Calculated properties

Calculations on tetragonal WMoO<sub>6</sub> [No. 99] ((001) biaxial strain, ε = +1.2%) with GGA-PBE (remark: doubtful) yield an E<sub>strained</sub> − E<sub>unstrained</sub> of 4.839 meV atom⁻¹.
Calculations on Hf3TiCN3 [P4mm] (-2% biaxial strain in the (110) plane) with MACE-MPA-0 (machine-learned potential) yield an E<sub>strained</sub> − E<sub>unstrained</sub> of 18.27 meV atom⁻¹ and an avg. in-plane stress (+ = tension) of -13.55 GPa.
With PET-OMAD-S (machine-learned potential), we obtain for monoclinic yttrium oxyorthogermanate [No. 15] ((001) biaxial strain, ε = -0.8%) an E<sub>strained</sub> − E<sub>unstrained</sub> of 1.153 meV atom⁻¹ and an avg. in-plane stress (+ = tension) of -1.672 GPa.
With GGA-PBEsol, we obtain for cubic Ca<sub>3</sub>Pb [No. 221] ((110) biaxial strain, ε = +1%) a calculated band-gap energy of 0.00 eV.
With SCAN, we obtain for cubic rhenium ditelluride [No. 205] (remark: doubtful: it includes the strain energy of another functional's geometry) a ΔE relative to 2H of 36.62 meV atom⁻¹.
Calculations on cubic AgCu<sub>2</sub>In [No. 216] with GGA-PBEsol yield a density of electronic states g(E) within roughly 0.2 eV on either side of the Fermi level of 0.267 states/eV per atom and an average Fermi velocity of 12.86 10⁵ m/s.
With HSE06 hybrid DFT, we obtain for orthorhombic PbTiCl<sub>6</sub> [No. 51] a magnetic moment per atom of 0.08 μB/atom.
Calculations on tetragonal Pb<sub>2</sub>HfZrO<sub>6</sub> [No. 123] (8 GPa) with GGA-PBE yield a calculated band-gap energy of 2.47 eV.
With GGA-PBEsol, we obtain for spinel CdAl2O4 [Fd-3m] a cell parameter a of 8.394 Å, a calculated density of 5.175 g/cm3, a mean nearest-neighbour (NN) spacing of 1.968 Å, a shortest O–X distance (X in the first shell) of 1.944 Å and a longest O–X distance (X = first-shell neighbor) of 2.111 Å.
Calculations on Co [I4/mmm] with GGA-PBEsol yield a calculated density of 9.287 g/cm3, a mean nearest-neighbour (NN) spacing of 2.395 Å, a cell parameter a of 2.836 Å, a c-axis lattice parameter of 2.621 Å and an average of the 10 shortest interatomic distances from the Co site of 2.440 Å. Experiment gives Co (P63/mmc) a density of 8.7 g/cm³ (cast). Experiment gives Co (bct (tetragonally distorted bcc), I4/mmm) a = 2.87, c = 2.792 Å (pseudomorphic strained film on Fe(001), up to 15 A thick, quantitative LEED).
With GGA-PBEsol, we obtain for trigonal TiMoN [No. 156] a cell volume per atom of 12.0 Å^3/atom.
With PET-OMat-S (machine-learned potential), we obtain for orthorhombic HfTi<sub>3</sub>O<sub>8</sub> [No. 65] a cell volume per atom of 11.2 Å^3/atom.
With PET-OMat-S (machine-learned potential), we obtain for hexagonal sodium antimonide [No. 194] a cell volume per atom of 29.9 Å^3/atom. Measurements on it find a volume of 29.48 Å³/atom (diffraction).
Calculations on trigonal NiCoS<sub>2</sub> [No. 164] with MACE-MPA-0 (machine-learned potential) yield a cell volume per atom of 13.1 Å^3/atom.
Calculations on trigonal Ga<sub>3</sub>NPAs [No. 156] with PET-MAD-S 1.6 (machine-learned potential) yield an E<sub>f</sub> of -0.27 eV/atom.
Calculations on triclinic InAl<sub>2</sub>GaAs<sub>3</sub>Sb [No. 1] (P1 ordering, 58% unlike pairs) with r2SCAN+D3(BJ) (remark: doubtful: it includes the strain energy of another functional's geometry) yield an energy relative to the Cm ordering with 54% unlike pairs of 0.605 meV atom⁻¹.
Calculations on BPS4 [I222] (+3.6% biaxial strain in the (001) plane) with PBEsol+D3(BJ) yield a cell volume per atom of 20.1 Å^3/atom. In the lab, unstrained BPS4 (I222) shows a volume of 22.15 Å³/atom (diffraction).
With BLYP, we obtain for tetragonal Cs<sub>3</sub>TiF<sub>7</sub> [No. 127] ((001) biaxial strain, ε = +2.4%) (remark: doubtful) a directional harmonic mean hole mass ⟨1/m<sub>h</sub>*⟩⁻¹ of 3.233 mₑ.
With GGA-PBE, we obtain for rhombohedral Al<sub>2</sub>PSb [No. 160] (at the lattice parameters of Al<sub>2</sub>PAs) a min. optical phonon freq. at Γ (imag. as negative) of 46.47 cm⁻¹.
Calculations on orthorhombic HfZrNb<sub>2</sub>N<sub>4</sub> [No. 25] ((001) biaxial strain, ε = +1%) with PET-OMat-S (machine-learned potential) yield a cell volume per atom of 11.6 Å^3/atom.
Calculations on tetragonal niobium phosphide [No. 109] (uniaxially strained by +3% along [001]) with PET-MAD-S 1.6 (machine-learned potential) yield a min. optical phonon freq. at Γ (imag. as negative) of 171.4 cm⁻¹.
With GGA-PBE, we obtain for hexagonal terbium monotelluride [No. 187] (at the lattice parameters of ZrTe) a calculated band-gap energy of 0.00 eV.
With PET-MAD-S 1.6 (machine-learned potential), we obtain for WMo3N4 [P-3m1] a second-order elastic constant C<sub>44</sub> of 233.7 GPa, a Poisson's ratio (Voigt–Reuss–Hill average) of 0.262, a polycrystalline longitudinal sound velocity of 6.959 km/s, a polycrystalline transverse sound velocity of 3.953 km/s and a θ<sub>D</sub> from elastic constants of 607.5 K.
With PBE+D3(BJ), we obtain for rhombohedral strontium nitride fluoride [No. 166] (remark: doubtful) a directional harmonic mean hole mass ⟨1/m<sub>h</sub>*⟩⁻¹ of 2.737 mₑ.
With PBE+D3(BJ), we obtain for rhombohedral NaSbSe<sub>2</sub> [No. 166] a cell volume per atom of 25.1 Å^3/atom.
Calculations on tetragonal ZrCuPb<sub>2</sub> [No. 129] with GGA-PBE yield a cell volume per atom of 22.1 Å^3/atom.
With GGA-PBEsol, we obtain for monoclinic PtNi<sub>3</sub>Si<sub>4</sub> [No. 6] ((001) biaxial strain, ε = -0.5%) a cell parameter a of 5.167 Å, a b of 3.410 Å, a c-axis lattice parameter of 5.700 Å, a calculated density of 7.994 g/cm3, a mean nearest-neighbour (NN) spacing of 2.297 Å and a shortest Ni–X distance (X in the first shell) of 2.235 Å.
Calculations on hexagonal boron nitride ((0001) biaxial strain, ε = -1%) with DFT-LDA yield a cell volume per atom of 8.5 Å^3/atom. In the lab, unstrained BN (P63/mmc) shows a volume of 9.04 Å³/atom (diffraction).
With PW91, we obtain for trigonal Sr<sub>3</sub>Zr<sub>2</sub>HfO<sub>9</sub> [No. 164] (remark: doubtful: it includes the strain energy of another functional's geometry) an E<sub>f</sub> of -3.53 eV/atom.
With HSE06@PBE, we obtain for NaCl-type cesium fluoride ((001) biaxial strain, ε = +1.5%) a calculated E<sub>g</sub> (direct) of 7.618 eV.
With GGA-PBEsol, we obtain for orthorhombic indium(I) chloride [No. 63] (uniaxially strained by +2.4% along [010]) an E<sub>strained</sub> − E<sub>unstrained</sub> of 0.933 meV atom⁻¹ and a uniaxial normal stress (compression negative) of 0.477 GPa.
With PET-OMat-S (machine-learned potential), we obtain for beta-copper(I) chloride a bulk modulus B of 51 GPa. As measured, CuCl (cubic ZnS type, F-43m) has a bulk modulus of 40 GPa (mean cation polyhedral modulus, equals crystal's by symmetry).